Formula	Symmetry	expt.	Theory	Remark	Result
GdGe28NaS24Se6	No. 2	-	HSE06	-	theoretical least direct gap 1.71 eV
CrO25Si11	No. 3	-	HSE06	-	theoretical least direct gap 2.54 eV
Tb6PtBr10	P-1	-	HSE06	4f levels left out	theoretical least direct gap 1.19 eV; theoretical band gap with spin-orbit coupling 1.02 eV
As2OS2	No. 14	-	HSE06+D3	-	theoretical least direct gap 3.34 eV; theoretical band gap with spin-orbit coupling 3.25 eV; density 3.29 g/cm³; energy above competing phases 123 meV/atom
Cu4Sn4Ti3	No. 121	-	r2SCANh	-	theoretical least direct gap 0.64 eV; density 6.85 g/cm³; energy above competing phases 45 meV/atom
Cl10Cs4Ti3	No. 64	-	r2SCAN+U	-	theoretical least direct gap 2.09 eV; theoretical band gap with spin-orbit coupling 2.02 eV
O20P3V5	No. 81	-	HSE06	-	theoretical least direct gap 3.36 eV; density 3.00 g/cm³; energy above competing phases 8 meV/atom
KNa2O4V	No. 121	-	HSE06	-	theoretical least direct gap 5.55 eV
LaYbYHfSe6	R3	-	HSE06	-	theoretical least direct gap 1.72 eV; theoretical band gap with spin-orbit coupling 1.12 eV
BCuS2	No. 122	band gap 3.61 eV (powder, UV-Vis diffuse reflectance)	HSE06	-	theoretical least direct gap 2.76 eV
Be3Te4Zn	No. 156	-	r2SCAN+rVV10	-	theoretical least direct gap 2.47 eV
HgSe	No. 6	HgSe (F-43m): band gap 0.0 eV (zero-gap material)	r2SCAN+rVV10	-	theoretical least direct gap 0.16 eV
Na3GeTeSe2	P21/c	-	r2SCAN+rVV10	-	theoretical least direct gap 2.15 eV
CdHO3P	No. 148	-	HSE06	-	theoretical least direct gap 5.58 eV; theoretical band gap with spin-orbit coupling 5.30 eV
Cd3ClHS3	No. 6	-	HSE06	-	theoretical least direct gap 2.74 eV; theoretical band gap with spin-orbit coupling 2.72 eV
CuInO6Si2	No. 15	-	HSE06	-	theoretical least direct gap 2.31 eV; theoretical band gap with spin-orbit coupling 2.29 eV
K2Na4Sr12O15	P-3m1	-	HSE06	-	theoretical least direct gap 2.09 eV
As2Mg4Te3Zn2	No. 166	-	HSE06	-	theoretical least direct gap 1.69 eV
NaAg3HfTe4	P-43m	-	HSE06	-	theoretical least direct gap 2.97 eV
MgSe	No. 63	MgSe (zinc blende, F-43m): band gap 4.05 eV (300 K)	HSE06	-	theoretical least direct gap 2.56 eV
CdSeTeZn	No. 160	-	HSE06	-	theoretical least direct gap 1.65 eV; theoretical band gap with spin-orbit coupling 1.38 eV
Cd3HgSe2Te2	No. 31	-	HSE06	-	theoretical least direct gap 1.01 eV; theoretical band gap with spin-orbit coupling 0.81 eV
Cs2O4Te	No. 62	-	HSE06	-	theoretical least direct gap 4.98 eV; theoretical band gap with spin-orbit coupling 4.99 eV
CrZr2O4(AsO4)2	Pbcn	-	HSE06	-	theoretical least direct gap 3.77 eV
CaO4Sr	No. 141	-	HSE06	-	theoretical least direct gap 4.75 eV
Y6Zr3O13Cl2F2	R-3m	-	HSE06	-	theoretical least direct gap 3.89 eV
La3N6O5Si4Sm	No. 198	-	HSE06	4f levels left out	theoretical least direct gap 4.91 eV
CaSb2Te4	R-3m	-	HSE06	-	theoretical least direct gap 0.87 eV; theoretical band gap with spin-orbit coupling 0.51 eV
Mg2SSe	No. 62	-	HSE06	-	theoretical least direct gap 3.65 eV
Ge2SeTe	No. 160	-	HSE06	-	theoretical least direct gap 0.90 eV; theoretical band gap with spin-orbit coupling 0.63 eV
Ge2SiSn	No. 122	-	HSE06	-	theoretical least direct gap 1.05 eV; density 4.92 g/cm³
Mg6O8Ti	No. 225	-	HSE06	-	theoretical least direct gap 5.59 eV; density 3.57 g/cm³; energy above competing phases 29 meV/atom